First-principles data

Compound & Symmetry & System & Functional & Remark & Result & experiment \\
\hline
monoclinic SiGe & P2$_{1}$/m & under +2% of biaxial strain in the (001) plane ({110} on the underlying cubic axes) & PBE & - & computed widest gap near the Fermi level 0.348 eV; computed gap between filled and empty levels 0.348 eV & Si0.5Ge0.5 (alloy, amorphous): optical gap = 1.45 eV (film, hydrogenated a-Si,Ge:H, about 50 at.% Ge, glow discharge, Tauc plot) \\
trigonal SnSi$_{4}$C$_{5}$ & P3m1 & neutral Sn$_\text{i}$ defect, 30-atom cell & HSEsol & - & computed widest gap near the Fermi level 1.086 eV; computed gap between filled and empty levels 1.086 eV & - \\
tetragonal BNbO$_{4}$ & I4$_{1}$/amd & - & optB86b-vdW & - & computed widest gap near the Fermi level 2.831 eV; computed gap between filled and empty levels 2.831 eV & - \\
GaAl3In2N6 & P3m1 & Zn substituting for Ga, 1 in 4 & PBEsol+D3(BJ) & - & computed widest gap near the Fermi level 1.084 eV; computed gap between filled and empty levels 0.000 eV & - \\
rock-salt BaTe & - & neutral C$_\text{i}$ defect, 32-atom cell & PBE+D3(BJ) & - & computed widest gap near the Fermi level 0.884 eV; computed gap between filled and empty levels 0.884 eV & - \\
cuprite-type Ag2O & Pn-3m & neutral O vacancy, 48-atom cell & HSE06 & - & computed widest gap near the Fermi level 1.796 eV; computed gap between filled and empty levels 1.796 eV & undoped Ag2O (Pn-3m): band gap = 1.35 eV (approximate) \\
orthorhombic SbSeI & Pnma & P$_\text{Se}$ defect, 1 in 8 & PBE+D3(BJ) & - & computed widest gap near the Fermi level 1.073 eV; computed gap between filled and empty levels 0.000 eV & undoped SbSeI (SbSI type, Pnma): band gap = 1.61 eV \\
GeSiO4 & Cmmm & neutral O vacancy (next to 1 Ge and 2 Si), under -1.5% of biaxial strain in the (001) plane ({001} on the underlying tetragonal axes), 24-atom cell & PBEsol+D3(BJ) & - & computed widest gap near the Fermi level 3.028 eV; computed gap between filled and empty levels 3.028 eV & - \\
trigonal Li$_{3}$Ag$_{3}$Cl$_{5}$Br & P3m1 & neutral V$_\text{Ag}$ defect (site 2 of 3), 36-atom cell & HSE06 & - & computed widest gap near the Fermi level 2.878 eV; computed gap between filled and empty levels 0.000 eV; net spin moment of the cell 1 μB; largest spin moment on one atom 0.080 μB & - \\
tetragonal YOCl & P4/nmm & Se$_\text{Cl}$ defect, under -1.5% of biaxial strain in the (001) plane, 1 in 8 & HSE06@PBE & - & computed widest gap near the Fermi level 4.075 eV; computed gap between filled and empty levels 1.149 eV; net spin moment of the cell 1 μB; largest spin moment on one atom 0.300 μB & - \\
GaScAl2O6 & Imm2 & - & HSE06 & - & computed widest gap near the Fermi level 4.486 eV; computed gap between filled and empty levels 4.486 eV & - \\
ZnMn2O4 & I41/amd & neutral Zn vacancy, 28-atom cell & PBE+U & not the ground state & computed widest gap near the Fermi level 0.918 eV; computed gap between filled and empty levels 0.000 eV & ZnMn2O4 (spinel, I41/amd): band gap = 1.7 eV (p-type) \\
orthorhombic InGaN$_{2}$ & Pmn2$_{1}$ & - & PBEsol & - & computed widest gap near the Fermi level 0.389 eV; computed gap between filled and empty levels 0.389 eV & In0.5Ga0.5N (alloy, wurtzite, P63mc): band gap = 1.75 eV (film, 295 K, optical absorption) \\
Ga2AlAs3 & Imm2 & neutral Ga vacancy, 30-atom cell & revTPSS & - & computed widest gap near the Fermi level 0.818 eV; computed gap between filled and empty levels 0.000 eV & - \\
hexagonal WMoSe$_{4}$ & P-6m2 & neutral H$_\text{i}$ defect, 24-atom cell & HSE06 & - & computed widest gap near the Fermi level 0.669 eV; computed gap between filled and empty levels 0.000 eV & Mo0.5W0.5Se2 (monolayer, P63/mmc): optical gap = 1.57 eV (monolayer, 300 K, photoluminescence) \\
Na2LiAlH6 & Fm-3m & Ag substituting for Li, 1 in 4 & PBEsol & - & computed widest gap near the Fermi level 0.984 eV; computed gap between filled and empty levels 0.984 eV & - \\